With rev-vdW-DF2, we obtain for B2NAs (P-4m2) (at 9 GPa) an average volume per atom of 9.3 Å3/atom. Calculations on Al5WTi2 (P4/mmm) with RPBE yield a ΔEf of -0.27 eV/atom. With PET-OMAD-S (machine-learned potential), we obtain for Heusler GaCu2Sc (Fm-3m) a modulus of rigidity (Hill average) of 35.25 GPa, a VRH-averaged elastic modulus E of 95.41 GPa, an elastic stiffness coefficient c11 of 131.6 GPa, an elastic stiffness coefficient c12 of 97.06 GPa, an elastic stiffness coefficient c44 of 56.61 GPa and a Poisson's ratio (Voigt–Reuss–Hill average) of 0.353. With BLYP, we obtain for pyrite-type MgTe2 (remark: doubtful) a directionally averaged hole effective mass (harmonic mean) of 0.562 m_0. Calculations on fluorite-type NbH2 (Fm-3m) (uniaxial strain ε = -1.2% along [001]) with r2SCAN yield an average volume per atom of 7.8 Å3/atom. When unstrained NbH2 (Fm-3m) is measured, the volume is 7.92 Å³/atom (diffraction). Calculations on L12 Pd3La (-2.4% (001) biaxial strain) with PET-OMAD-S (machine-learned potential) yield a lowest ω_opt(Γ) (< 0 if imaginary) of -122.4 1/cm. Calculations on Be2TeSe (P-4m2) with GFN1-xTB (tight binding) yield an enthalpy of mixing ΔH_mix from the F-43m end members BeTe and BeSe of 44.95 meV atom⁻¹. With PBEsol, we obtain for LiNO3 (R-3c) (remark: without LO-TO splitting) a highest Γ-point phonon frequency of 1409 1/cm. Experiment gives it a highest zone-centre phonon of 1385 cm⁻¹ (single crystal, polarized Raman spectroscopy).